Computed values

At the r2SCAN+SOC level, monoclinic In5AlSb6 (No. 8) (+1.5% uniaxial strain along [010]) shows an average volume per atom of 34.5 Å³/atom.
At the r²SCAN level, rhombohedral NaCrSe2 (No. 166) (+3% biaxial strain in the (0001) plane) shows an average volume per atom of 21.4 Å³/atom. Measurements on unstrained NaCrSe2 (R-3m) find a volume of 20.34 Å³/atom (4 K, diffraction).
At the PBEsol level, Pb4SSe2Te (Pmm2) (at 4.5 GPa) shows an average volume per atom of 26.9 Å³/atom.
According to GFN1-xTB (tight binding), monoclinic ordered CGe0.5Si2.5 (No. 8) has an average volume per atom of 16.1 Å³/atom.
According to LDA, hexagonal TiMoSe4 (No. 187) (-1% uniaxial strain along [0001]) has an average volume per atom of 19.9 Å³/atom.
According to LDA, trigonal Ge2SbPTe5 (No. 156) has an average volume per atom of 26.2 Å³/atom.
According to PBE, Ba2SnTiO6 (Fm-3m) has an average volume per atom of 13.7 Å³/atom.
According to PBEsol, monoclinic Ge2NPO (No. 9) has an average volume per atom of 16.4 Å³/atom.
At the r2SCAN+D3(BJ) level, tetragonal CuSnO2 (No. 99) (at 2 GPa) shows an average volume per atom of 14.7 Å³/atom.
At the MACE-MPA-0 (machine-learned potential) level, BaPbTi2O6 (Amm2) shows an average volume per atom of 13.3 Å³/atom.
At the r²SCAN level, orthorhombic ordered InP0.375As0.625 (No. 38) shows an average volume per atom of 27.4 Å³/atom.
At the PET-OMat-S (machine-learned potential) level, tetragonal CsYTi2O6 (No. 123) shows an average volume per atom of 12.5 Å³/atom.
At the PET-MAD-S 1.6 (machine-learned potential) level, monoclinic ZrTa2C3 (No. 12) (C2/m order with 50% unlike pairs) shows an average volume per atom of 11.7 Å³/atom.
At the PET-OMat-S (machine-learned potential) level, trigonal Ga2AlAs3 (No. 156) (-0.75% biaxial strain in the (0001) plane) shows an average volume per atom of 23.4 Å³/atom.
According to rVV10, hexagonal GeTe (No. 186) has an average volume per atom of 35.7 Å³/atom. As measured, GeTe (Fm-3m) has a volume of 27.16 Å³/atom (diffraction).
At the PBEsol level, perovskite KMgF3 (Pm-3m) (-1.5% uniaxial strain along [110]) shows an average volume per atom of 12.6 Å³/atom. In experiments on unstrained KMgF3 (Pm-3m), the volume is 12.70 Å³/atom (diffraction).
At the PET-OMat-S (machine-learned potential) level, monoclinic TiSiO4 (No. 5) shows an average volume per atom of 20.9 Å³/atom.
According to GFN1-xTB (tight binding), trigonal GeSi3C3Sn (No. 156) has an average volume per atom of 14.3 Å³/atom.
At the GFN1-xTB (tight binding) level, monoclinic CoNi3Si8 (No. 12) shows an average volume per atom of 14.5 Å³/atom.
According to PBE+D3(BJ), orthorhombic CuAlCl4 (No. 65) has an average volume per atom of 20.5 Å³/atom. As measured, CuAlCl4 (Pna21) has a volume of 25.06 Å³/atom (293 K, diffraction).
At the PBEsol level, orthorhombic ordered TiGe0.5Si1.5 (No. 21) shows an average volume per atom of 14.3 Å³/atom.
At the PBEsol level, orthorhombic ordered Nb0.5Ta0.5Si (No. 25) (-3% uniaxial strain along [001]) shows an average volume per atom of 15.4 Å³/atom.
According to PBE, rhombohedral AgCoOS (No. 160) has an average volume per atom of 13.3 Å³/atom.
According to PET-OMat-S (machine-learned potential), trigonal WSiC2 (No. 156) (+1% biaxial strain in the (0001) plane) has an average volume per atom of 11.8 Å³/atom.
At the PBEsol level, trigonal Ga6N3P2As (No. 156) (+2.4% biaxial strain in the (0001) plane) shows an average volume per atom of 16.4 Å³/atom.
According to PBE, tetragonal ordered W0.5Mo0.5O3 (No. 129) has an average volume per atom of 14.5 Å³/atom.
According to PBEsol, ZrSi2O6 (C222) (-1.5% biaxial strain in the (100) plane) has an average volume per atom of 16.9 Å³/atom.
According to r²SCAN, orthorhombic YNbCoAu (No. 38) (at 6 GPa) has an average volume per atom of 17.9 Å³/atom.
According to GFN1-xTB (tight binding), Ga3Al2As4Sb (R3m) (-1.6% biaxial strain in the (0001) plane) has an average volume per atom of 23.4 Å³/atom.
According to PW91, fcc Pd has an average volume per atom of 15.3 Å³/atom. Experiment gives it a volume of 14.71 Å³/atom (diffraction).
At the PET-OMat-S+D3(BJ) (machine-learned potential) level, rhombohedral Na2SnWO6 (No. 148) shows an average volume per atom of 12.0 Å³/atom.
According to PET-OMat-S (machine-learned potential), hexagonal Be2YN2Cl (No. 187) (-1.6% biaxial strain in the (0001) plane) has an average volume per atom of 11.5 Å³/atom.